Formula & Symmetry & Case & Functional & Remark & Result & observed \\
\hline
Hf4S7Se & - & neutral S vacancy (site 2 of 7) in a sheet, 36-atom cell & HSE & - & calculated widest DOS gap near the Fermi level E$_F$ 1.768 eV; calculated E$_{LUMO}$ − E$_{HOMO}$ 0.000 eV & - \\
orthorhombic SnGeO$_4$ & Cmmm & S atom occupying an O lattice site (next to 2 Ge and 1 Sn), 1/16 substitution & PBE0 & - & calculated widest DOS gap near the Fermi level E$_F$ 2.418 eV; calculated E$_{LUMO}$ − E$_{HOMO}$ 2.418 eV & - \\
Cs2HfBrI5 & I4mm & Te substituting for Br, 1 in 4 & r2SCANh & - & calculated widest DOS gap near the Fermi level E$_F$ 1.543 eV; calculated E$_{LUMO}$ − E$_{HOMO}$ 0.969 eV; total spin moment m$_s$ of the cell 1 μB; maximum atom-resolved spin moment 0.548 μB & - \\
Cd2SnO4 & Pbam & Ge substituting for Cd, 25% Ge & HSE03 & - & calculated widest DOS gap near the Fermi level E$_F$ 1.384 eV; calculated E$_{LUMO}$ − E$_{HOMO}$ 1.384 eV & - \\
trigonal MgCdSe$_2$ & P3m1 & - & HSE & - & calculated widest DOS gap near the Fermi level E$_F$ 2.107 eV; calculated E$_{LUMO}$ − E$_{HOMO}$ 2.107 eV & - \\
monoclinic BaWO$_4$ & P2$_1$/m & N atom occupying an O lattice site (site 2 of 3), 1/16 substitution & HSE & - & calculated widest DOS gap near the Fermi level E$_F$ 1.912 eV; calculated E$_{LUMO}$ − E$_{HOMO}$ 1.642 eV; total spin moment m$_s$ of the cell 1 μB; maximum atom-resolved spin moment 0.522 μB & - \\
CsCaMnCl6 & C2 & - & SCAN & - & calculated widest DOS gap near the Fermi level E$_F$ 1.460 eV; calculated E$_{LUMO}$ − E$_{HOMO}$ 0.927 eV & - \\
K3CoN6O12 & Fm-3 & neutral O interstitial, 44-atom cell & GGA-PBEsol & - & calculated widest DOS gap near the Fermi level E$_F$ 2.435 eV; calculated E$_{LUMO}$ − E$_{HOMO}$ 2.435 eV & - \\
monoclinic CaTiGeO$_5$ & C2/c & vanadium atom occupying a Ti lattice site, 1/4 substitution & DD-r2SCANH & doubtful & calculated widest DOS gap near the Fermi level E$_F$ 4.336 eV & - \\
monoclinic In$_5$Ga$_3$P$_4$As$_4$ & Cm & - & TM & - & calculated widest DOS gap near the Fermi level E$_F$ 0.500 eV; calculated E$_{LUMO}$ − E$_{HOMO}$ 0.500 eV & - \\
stannite Cu$_2$CdSnTe$_4$ & - & - & SOGGA & - & calculated widest DOS gap near the Fermi level E$_F$ 0.337 eV; calculated E$_{LUMO}$ − E$_{HOMO}$ 0.000 eV & - \\
stannite-type Cu$_2$HgSnSe$_4$ & - & Hf atom occupying a Sn lattice site, 1/4 substitution & r2SCAN0 & - & calculated widest DOS gap near the Fermi level E$_F$ 1.419 eV; calculated E$_{LUMO}$ − E$_{HOMO}$ 1.419 eV & undoped Cu2HgSnSe4 (tetragonal, I-42m): band gap = 0.17 eV \\
triclinic In$_4$Ga$_{12}$AsSe$_{15}$ & P1 & - & PBEsol+D3(BJ) & - & calculated widest DOS gap near the Fermi level E$_F$ 0.230 eV; calculated E$_{LUMO}$ − E$_{HOMO}$ 0.000 eV & - \\
Sn2TiO4 & P42/mbc & W substituting for Ti, 1 in 4 & HISS & doubtful: the moment doesn't fit the electron count, so bands are partly filled on this k-mesh & calculated widest DOS gap near the Fermi level E$_F$ 0.245 eV; calculated E$_{LUMO}$ − E$_{HOMO}$ 0.000 eV; total spin moment m$_s$ of the cell 1 μB; maximum atom-resolved spin moment 0.454 μB & Sn2TiO4 (P42/mbc): optical gap = 1.5 eV (roughly, the onset of the photovoltage, at an unstated temperature, by surface photovoltage spectroscopy, on a powder) \\
alpha-NiMoO4 & C2/m & Se substituting for Mo (site 2 of 2), 1 in 4 & HSE & - & calculated widest DOS gap near the Fermi level E$_F$ 3.991 eV; calculated E$_{LUMO}$ − E$_{HOMO}$ 3.991 eV; total spin moment m$_s$ of the cell 8 μB; maximum atom-resolved spin moment 1.745 μB & undoped NiMoO4 (C2/m): band gap = 2.2 eV \\
cubic SiN$_2$ & Pa$\bar{3}$ & B atom occupying a N lattice site, 1/16 substitution & HSE & - & calculated widest DOS gap near the Fermi level E$_F$ 3.039 eV; calculated E$_{LUMO}$ − E$_{HOMO}$ 1.274 eV; total spin moment m$_s$ of the cell 2 μB & - \\
tetragonal LaVO$_4$ & - & Pd atom occupying a vanadium lattice site, 1/6 substitution & DD-RSH-CAM & doubtful & calculated widest DOS gap near the Fermi level E$_F$ 3.873 eV & LaVO4 (P21/c): optical gap = 3.4 eV (roughly, from a Tauc plot that assumes an indirect gap, at room temperature, by diffuse reflectance, on a polycrystal) \\
monoclinic LaTaO$_4$ & P2$_1$/c & Ba atom occupying a La lattice site, 1/4 substitution & B3LYP & - & calculated widest DOS gap near the Fermi level E$_F$ 2.716 eV; calculated E$_{LUMO}$ − E$_{HOMO}$ 2.395 eV; total spin moment m$_s$ of the cell 1 μB; maximum atom-resolved spin moment 0.544 μB & - \\
thortveitite-type In$_2$Si$_2$O$_7$ & - & - & MGGAC & - & calculated widest DOS gap near the Fermi level E$_F$ 4.056 eV; calculated E$_{LUMO}$ − E$_{HOMO}$ 4.056 eV & - \\
TaNbO5 & C2 & neutral Ta-on-Nb antisite, 28-atom cell & N12-SX & - & calculated widest DOS gap near the Fermi level E$_F$ 4.585 eV; calculated E$_{LUMO}$ − E$_{HOMO}$ 4.585 eV & - \\
ferroelectric LiNbO$_3$ & R3c & Zr atom occupying a Li lattice site, 1/8 substitution & r²SCAN & doubtful: the moment doesn't fit the electron count, so bands are partly filled on this k-mesh & calculated widest DOS gap near the Fermi level E$_F$ 3.358 eV; calculated E$_{LUMO}$ − E$_{HOMO}$ 0.000 eV & undoped LiNbO3 (R3c): optical gap = 3.7 eV (298 K) \\
trigonal ScGaAl$_4$N$_6$ & P3m1 & neutral Al vacancy (site 3 of 4), periodic cell with 36 atoms & PBE0 & doubtful & calculated widest DOS gap near the Fermi level E$_F$ 1.878 eV & - \\
monoclinic Pb$_7$S$_3$Se$_3$Te & Cm & neutral Se vacancy (site 2 of 3), periodic cell with 42 atoms & HSE & - & calculated widest DOS gap near the Fermi level E$_F$ 0.815 eV; calculated E$_{LUMO}$ − E$_{HOMO}$ 0.815 eV & - \\
hexagonal CsH & P6$_3$/mmc & neutral H vacancy, periodic cell with 36 atoms & r²SCAN & - & calculated widest DOS gap near the Fermi level E$_F$ 1.877 eV; calculated E$_{LUMO}$ − E$_{HOMO}$ 0.502 eV & CsH (Fm-3m): band gap = 4.4 eV (at zero pressure) \\